Computed values

* VDyO₄ (P4/nbm): r2SCAN ΔHf -3.24 eV/atom
* In₂GdO₄ (R-3m): r2SCAN calculated density 7.16 g cm⁻³, ΔE vs. competing phases 148 meV per atom, crystal binding energy relative to isolated atoms 5.17 eV/atom
* Au2Sc2SnS4 (Cm): r²SCAN+rVV10 ΔHf -1.30 eV/atom
* Ru2Be17 (R-3m): r2SCAN net magnetization 0.00 Bohr magnetons per atom
* LuCr2Zn4 (I4/mmm): r2SCAN ΔHf -0.24 eV/atom
* Y2Cu2MgS5 (Cmc21): r²SCAN+rVV10 volume per atom 20.0 Å³/atom
* Ta₃BiO₉ (P2₁/m): derived from DFT (r²SCAN) Eg (r2SCAN starting point of G0W0) 3.39 eV
* orthorhombic BeSiN₂ (Pna2₁): r2SCAN calculated density 3.24 g cm⁻³, crystal binding energy relative to isolated atoms 5.91 eV/atom [observed: density = 3.24 g/cm³ (298 K, X-ray)]
* ilmenite-type SnZnO₃ (R-3): HSE06 calculated min. direct gap 3.44 eV [observed: band gap = 3.7 eV (powder, optical absorption)]
* IrTiMnO₆ (Pc): r²SCAN+U volume per atom 10.2 Å³/atom
* SiSO₄ (P1): r²SCAN+rVV10 calculated density 2.02 g cm⁻³, ΔE vs. competing phases 49 meV per atom, crystal binding energy relative to isolated atoms 5.24 eV/atom
* V2O5 (P4/nmm): HSE06 calculated min. direct gap 2.20 eV [observed: V2O5 (Pmmn): smallest direct gap = 2.3 eV (powder, diffuse reflectance)]